Calculations on Ti4Ru3In (P4/mmm) with HSE (remark: doubtful: it includes the strain energy of another functional's geometry) yield a formation energy from the elements of -0.6 eV atom⁻¹.

Calculations on Ti2Pt2InSb (I-42d) with PET-OMat-S (machine-learned potential) yield a VRH shear modulus G of 51.56 GPa, a VRH-averaged elastic modulus E of 136.6 GPa, an elastic constant C11 of 183.2 GPa, an elastic constant C12 of 103.6 GPa, an elastic constant C13 of 102.2 GPa and an elastic constant C33 of 182.4 GPa.

With HSE12s+SOC, we obtain for Hf3Si2 (P4/mbm) a density of states within about 0.2 eV of the Fermi energy of 0.512 states/eV per atom.

Calculations on BaCdGa3 (I-4m2) with AM05 yield a density of states within about 0.2 eV of the Fermi energy of 0.337 states/eV per atom.

Calculations on CaYPS (R3m) with LC-ωPBE yield a calculated direct band gap of 6.584 eV.

Calculations on Ca3Mg2Cu2P4 (P-3m1) with HSE yield a Debye temperature from elastic constants of 477.4 K.

Calculations on Be2CuInS4 (I-42m) with GGA-PBEsol yield an orientationally averaged effective hole mass (harmonic average) of 0.482 mₑ, a VRH shear modulus G of 40.79 GPa, a VRH-averaged elastic modulus E of 105.8 GPa, an elastic constant C11 of 120.2 GPa and an elastic constant C12 of 64.62 GPa.

With HSE, we obtain for SrInAs (P3m1) a calculated electronic band gap of 0.7 eV.

Calculations on TaNbWC2 (P2/m) with PET-MAD-S 1.6 (machine-learned potential) yield a VRH shear modulus G of 136.1 GPa, a VRH-averaged elastic modulus E of 348.4 GPa, a highest zone-center phonon frequency of the computed cell of 653.2 cm^-1, a mixing enthalpy with respect to R-3m TaNb2C2 and R-3m TaW2C2 of -7.597 meV atom⁻¹, a ν_H of 0.280 and a v_L (polycrystal) of 5.867 km s⁻¹.

With HSE, we obtain for CdAgPt2In2 (P-4m2) a K_0 of 96 GPa.

With HSE, we obtain for LuTaSe4 (P2/c) a crystal density of 7.591 g cm⁻³, a ⟨d_NN⟩ of 2.560 Å, a unit-cell parameter a of 6.472 Å, a unit cell dimension b of 6.941 Å, a length of lattice vector c of 6.725 Å and a conventional unit-cell parameter β of 103.4 deg.

Calculations on LaCaSi4 (I-4m2) with DFT-LDA yield a density of states within about 0.2 eV of the Fermi energy of 0.382 states/eV per atom.

With GGA-PBEsol, we obtain for Nb2WPt (Immm) a unit-cell parameter a of 4.534 Å, a unit cell dimension b of 4.537 Å, a length of lattice vector c of 6.408 Å, a crystal density of 14.23 g cm⁻³, a ⟨d_NN⟩ of 2.776 Å and an average bond length from W to its 8 closest atoms of 2.776 Å.

Calculations on Na2SnGeCl6 (R3) with DFT-LDA yield a CBM effective mass of 0.83 mₑ.

Calculations on PtZnGe4N4 (P42/mcm) with r²SCAN (remark: doubtful) yield a CBM effective mass of 0.36 mₑ.

With r²SCAN, we obtain for YZn3InO6 (R3m) (on the lattice of ScZn3InO6) (remark: doubtful) a static relative permittivity of 12.

Calculations on AlNbO4 (I-4m2) (biaxial ε_∥ = -1%, (001) plane) with GGA-PBEsol yield a cell volume per atom of 11 A^3/atom.

Calculations on Ga3AlSb4 (Pm) with GGA-PBEsol yield a formation energy from the elements of -0.1 eV atom⁻¹.

Calculations on Nb2AuC (R3m) with HSE yield a frequency of the lowest Γ-point optical mode (negative values denote imaginary frequencies) of 91.80 cm^-1.

With GGA-PBEsol, we obtain for GaAlPSb (Pmm2) (remark: doubtful: the gap is so narrow that the bands may be inverted) an orientationally averaged effective hole mass (harmonic average) of 0.151 mₑ.

Calculations on Pt2CuB (P-3m1) (on the lattice of Pt2AgB) with DFT-LDA yield a calculated electronic band gap of 0.0 eV.

Calculations on Cs2KNaOI2 (Immm) with rSCAN yield a calculated direct band gap of 1.933 eV.

With r²SCAN, we obtain for Ti4IrAg (P4/mmm) a density of states within about 0.2 eV of the Fermi energy of 0.494 states/eV per atom.

Calculations on Li2Ta2SeS3 (P3m1) with r²SCAN yield a unit-cell parameter a of 3.383 Å, a length of lattice vector c of 13.11 Å, a crystal density of 7.041 g cm⁻³ and a ⟨d_NN⟩ of 2.521 Å.

With GGA-PBEsol, we obtain for CaYGe2 (Amm2) (with the lattice vectors of CaYSi2) an electrical resistivity at 300 K of 33 μΩ cm.

With GGA-PBEsol, we obtain for KSnGaF6 (P312) a frequency of the lowest Γ-point optical mode (negative values denote imaginary frequencies) of -61.56 cm^-1, a direction-averaged optical dielectric constant of 2.721, a direction-averaged n(0) of 1.649 and a double refraction (n_e − n_o) of -0.009.

With r²SCAN, we obtain for LuF3 (Pm-3m) (initial space group R-3c) a direction-averaged optical dielectric constant of 1.942, a direction-averaged n(0) of 1.394 and a double refraction (n_e − n_o) of 0.000. Experiment gives LuF3 (Pnma) an electronic permittivity of 2.453 (along c, 295 K, polarized infrared reflectance) and a refractive index of 1.525 (at 589 nm).

Calculations on HfCu2Zn (P4/mmm) (with the lattice vectors of HfIr2Zn) with r²SCAN (remark: doubtful) yield a mean Fermi speed of 4.048 10⁵ m/s.

Calculations on Na2LiO3 (Cm) with r²SCAN yield a static relative permittivity of 5.

Calculations on BaYPt2 (P4/mmm) with HSE yield a frequency of the lowest Γ-point optical mode (negative values denote imaginary frequencies) of 50.69 cm^-1.

With r²SCAN, we obtain for HfPdGa2 (P4/mmm) a frequency of the lowest Γ-point optical mode (negative values denote imaginary frequencies) of 97.59 cm^-1, a phonon-limited in-plane resistivity ρ_ab at 300 K of 18.85 μΩ cm, a phonon-induced electrical resistivity in the c direction at 300 K of 23.00 μΩ cm, an electron-phonon coupling parameter of 0.546 and an electronic mean free path at T = 300 K of 5.805 nm.

With PET-OMAD-S (machine-learned potential), we obtain for VW (Fd-3m) a relative total energy (Cmmm phase taken as zero) of -10.21 meV atom⁻¹.